Calculated properties

DFT-PBEsol predicts that hessite (Ag2Te) has an a of 7.843 angstrom, a lattice parameter b of 4.401 angstrom, a cell parameter along the c axis of 8.998 angstrom and a unit cell parameter beta of 122.53 deg. Experimentally, it has a = 8.162, b = 4.467, c = 8.973 Å (monoclinic beta phase, P21/c setting, on the paper's own axes).
BLYP predicts that GdCd4O(BO3)3 [Cm] has an a of 8.143 angstrom, a lattice parameter b of 16.239 angstrom, a cell parameter along the c axis of 3.585 angstrom and a unit cell parameter beta of 100.88 deg.
revPBE+D3 predicts that wurtzite-stannite CdCu2GeS4 [Pmn21, No. 31] has an a of 7.627 angstrom, a lattice parameter b of 6.458 angstrom and a cell parameter along the c axis of 6.258 angstrom. In experiments on it, a = 7.702, b = 6.549, c = 6.293 Å (orthorhombic wurtzite-like, diffraction, on the paper's own axes).
HSE06+D3 predicts that AlSb [F-43m, No. 216] has an a of 6.089 angstrom. When it is measured, a = 6.135 Å (zinc blende).
OFR2 predicts that hcp Hf [P63/mmc, No. 194] has an a of 3.172 angstrom and a cell parameter along the c axis of 5.012 angstrom. When it is measured, a = 3.2, c = 5.06 Å (hexagonal).
DFT-PBEsol predicts that pyrite CoS2 has an a of 5.398 angstrom. Experiment gives it a = 5.536 Å (single crystal).
revPBE+D3 gives Ni3O6Te [R3, No. 146] (remark: D3 may have made this false) an a of 5.128 angstrom and a cell parameter along the c axis of 13.830 angstrom. Experiment gives Ni3O6Te (R3) a = 5.109, c = 13.767 Å (292 K, X-ray diffraction).
B3LYP gives chalcopyrite AgAlS2 [I-42d, No. 122] an a of 5.825 angstrom and a cell parameter along the c axis of 10.523 angstrom. Measurements on AgAlS2 (I-42d) find a = 5.707, c = 10.28 Å (chalcopyrite, 298 K).